PBEsol predicts that the Ge_Si⁰ defect in La2Fe2GeSi (No. 99) (24-atom cell, from the pure elements) has an E_f of 0.26 eV.

LDA predicts that the (11-20) surface of wurtzite GaP (P63mc) (5.7 Å film) has a calculated band gap of 1.06 eV. As measured, GaP (P63mc) has a band gap of 2.19 eV (nanostructure, film, 10 K, photoluminescence excitation).

PBEsol predicts that a neutral S vacancy (next to 3 Be and 1 Zn) in Be2Zn3S3Se2 (R3m) (40-atom cell, from the pure elements) has an E_f of 4.43 eV.

HSE06 predicts that the V_O⁰ defect (site 2 of 2) in LaCu2InO4 (No. 164) (32-atom cell) has a calculated largest energy gap near the Fermi level of 1.676 eV and a calculated HOMO-LUMO energy gap ΔEHL of 1.676 eV.

rev-vdW-DF2 gives TaMoSe4 (No. 12) an average volume per atom of 21.2 A^3/atom.

r2SCAN gives a neutral V-on-Ta antisite (14-fold site) in Ta4V3 (P6/mmm) (28-atom cell, V-rich) an E_f of 0.10 eV.

BLYP gives Fe3O4 (I41/amd) an electronic density of states near the Fermi level (within about 0.4 eV) of 0.969 states/eV per atom, a spin polarisation of the electronic states near the Fermi level of -27.03 % and a largest on-site spin moment of 3.911 μB. Experiment gives Fe3O4 (Fd-3m) an ordered moment of 3.82 μB (for Fe, A site, polarized neutron diffraction).

HSE06 predicts that Sc3ZrCo8 (R3m) (remark: doubtful: the cells may be in different spin or electronic states, so their differences needn't come from the stated change) has an electronic density of states near the Fermi level (within about 0.4 eV) of 0.749 states/eV per atom.

HSE06 gives a (0 0 1)-oriented surface of VNbO4 (No. 88) (10.1 Å film) a largest on-site spin moment of 1.653 μB.

r2SCAN gives the Ag_Ir defect (next to 4 Ir and 4 Ni) in La2Ir5Ni5 (No. 47) (20% Ag) an a-axis length of 4.069 Å, a b-axis length of 5.238 Å, a c of 9.090 Å, a ⟨dNN⟩ (dopant site, 8-fold coordination) of 2.685 Å and a volumetric strain based on volume per atom of 2.160 %.

HISS gives a (0 0 1)-oriented surface of SnGe2 (No. 141) (13.5 Å film, hydrogen-capped) a calculated band gap of 1.10 eV.

LDA predicts that a (1 0 0)-oriented surface of Ga5PSb4 (No. 44) (4.2 Å film) has a calculated band gap of 1.08 eV.

HSE06 predicts that the V_Sb⁰ defect in Ga6P5Sb (No. 156) (48-atom cell, from the pure elements) (remark: doubtful: it includes the strain energy of another functional's geometry) has an E_f of 1.66 eV.

MS0 predicts that the Au_Li defect in lithium niobite (No. 194) (1 in 8) (remark: doubtful: it includes the strain energy of another functional's geometry) has a substitution energy E_sub of 7.54 eV.

SCAN+rVV10 predicts that the Pb_i⁰ defect in Ba2PbB6O12 (No. 148) (42-atom cell, from the pure elements) (remark: doubtful: it includes the strain energy of another functional's geometry) has an E_f of 2.13 eV.

r2SCAN predicts that the Re_Os defect in Y4OsBr4 (No. 15) (1 in 4) has a substitution energy E_sub of 0.89 eV.